Simulation summary

According to PBEsol, Mg<sub>2</sub>STe [#156] has a hole eff. mass (directional harmonic avg.) of 0.492 m₀.

According to MACE-MPA-0 (machine-learned potential), V5B2Si [I4/mcm] (-2% uniaxial strain along [001]) has an average volume per atom of 11.2 Å3/atom. Experiment gives unstrained V5B2Si (I4/mcm) a volume of 11.38 Å³/atom (diffraction).

According to PBE, TiWO<sub>4</sub> [#65] has a formation energy from the elements of -2.40 eV/atom.

According to vdW-DF-cx, BaH2GeO4 [I-42d] has an electron band mass of 0.42 m₀.

According to r²SCAN, hexagonal BaZrSe3 [P63/mmc] (remark: doubtful: it includes the strain energy of another functional's geometry) has a formation energy from the elements of -1.87 eV/atom.

According to LDA, Zr<sub>2</sub>LaKO<sub>6</sub> [#38] has a hole eff. mass (directional harmonic avg.) of 1.373 m₀.

According to LDA, Ta3NbSi4 [Pmmm] (remark: doubtful: it includes the strain energy of another functional's geometry) has a formation energy from the elements of -0.10 eV/atom.

According to r²SCAN, CrRuSr<sub>4</sub>O<sub>8</sub> [#65] has a max. atomic spin moment m<sub>s</sub> of 2.650 Bohr magnetons.

At the PBE level, Ag<sub>3</sub>Pd<sub>3</sub>Mn<sub>2</sub> [#107] (+0.75% axial strain in the [001] direction) shows a magnetization M of 1.10 Bohr magnetons per atom.

According to vdW-DF-C09, CdMg<sub>3</sub>O<sub>4</sub> [#12] has a hole eff. mass (directional harmonic avg.) of 1.216 m₀.

According to LAK, Ti<sub>2</sub>HfBa<sub>3</sub>O<sub>9</sub> [#25] (+1.6% equibiaxial strain in (001), other strain components zero) has a calculated direct band gap of 3.010 eV.

According to PBEsol, wurtzite CuH (remark: without LO-TO splitting) has a top zone-centre optical mode of 1194 cm^-1.

According to PBE+D3(BJ), AsGaSe<sub>2</sub>Te [#160] has a N(E) within ~0.2 eV of E<sub>F</sub> of 0.168 states/eV per atom.

According to rev-vdW-DF2, HfCo6Ge6 [P6/mmm] (remark: doubtful: it includes the strain energy of another functional's geometry) has a formation energy from the elements of -0.33 eV/atom.

According to LDA (VWN), YLaMgO<sub>4</sub> [#107] has an electron band mass of 0.54 m₀.

At the PBEsol level, a two-dimensional crystal of GeBrI (+1.5% in-plane biaxial strain) (remark: doubtful) shows an electron affinity (EA) of 4.25 eV.

According to B3LYP, NbScPb<sub>2</sub>O<sub>6</sub> [#123] has a calculated direct band gap of 2.879 eV. Experiment gives NbScPb2O6 (alloy, Pm-3m) a band gap of 3.2 eV (optical absorption edge).

At the GW (G₀W₀@PBEsol) level, 2H-GaCuO<sub>2</sub> (under biaxial strain of +1.6% in the (0001) plane) shows a calculated energy gap of 1.81 eV. Experimentally, unstrained GaCuO2 (delafossite) has an optical gap of 3.6 eV (direct absorption edge).

According to PBEsol, Al<sub>3</sub>InAs<sub>4</sub> [#10] (pressurized to 7.5 GPa) has an average volume per atom of 17.9 Å3/atom.

At the PBE level, RuZrSr<sub>2</sub>O<sub>6</sub> [#123] (pressurized to 8 GPa) shows a spin polarization near the Fermi level of 2.57 %.

At the rigid-ion Morse (force field) level, ZnMg<sub>5</sub>O<sub>6</sub> [#12] shows an average volume per atom of 9.4 Å3/atom.

According to LDA, Ge<sub>5</sub>HfN<sub>8</sub> [#82] has a theoretical density of 6.619 g cm⁻³, a ⟨d<sub>NN</sub>⟩ of 1.845 Å, a unit cell dimension a of 6.915 Å, a unit-cell parameter c of 6.861 Å and an avg. NN distance at the Hf site (4 neighbors) of 1.987 Å.

At the MACE-MPA-0 (machine-learned potential) level, Al<sub>2</sub>Ga<sub>3</sub>N<sub>2</sub>As<sub>3</sub> [#160] (-1.5% axial strain in the [0001] direction) shows an average volume per atom of 18.1 Å3/atom.

According to PBE+D3(BJ), AgGaSSe [P3m1] has an average volume per atom of 23.5 Å3/atom.

At the PBEsol level, VC [P-6m2] (-2% biaxial strain in the (0001) plane) shows an average volume per atom of 8.8 Å3/atom. In the lab, unstrained VC (Fm-3m) shows a volume of 9.14 Å³/atom (diffraction).

At the Stillinger-Weber (force field) level, Zn2SSe [P63mc] shows an average volume per atom of 21.4 Å3/atom.

According to PBEsol, Co2Cu [P-3m1] (+1% biaxial strain in the (0001) plane) has a unit cell dimension a of 2.490 Å, a unit-cell parameter c of 6.067 Å, a theoretical density of 9.247 g cm⁻³, a ⟨d<sub>NN</sub>⟩ of 2.419 Å, a minimum first-shell distance around Cu of 2.490 Å and a first-shell Cu bond distance (max.) of 2.531 Å.

According to LDA, Cu<sub>3</sub>Co<sub>3</sub>FeMo [#115] (remark: doubtful: it includes the strain energy of another functional's geometry) has a formation energy from the elements of 0.15 eV/atom.

According to r²SCAN, FeMg<sub>7</sub>Ge<sub>4</sub>O<sub>16</sub> [#2] has a magnetization M of 0.14 Bohr magnetons per atom.

According to r²SCAN, AlSc<sub>3</sub>N<sub>4</sub> [#12] (+6.75% shear, axes [100] and [010]) (remark: without LO-TO splitting) has a top zone-centre optical mode of 706 cm^-1.

At the PBE level, rock-salt CrN [#225] (-2% axial strain in the [111] direction) (remark: not the ground state) shows a calculated energy gap of 0.00 eV.

At the AM05 level, InAl<sub>3</sub>N<sub>4</sub> [#139] shows a calculated direct band gap of 3.243 eV.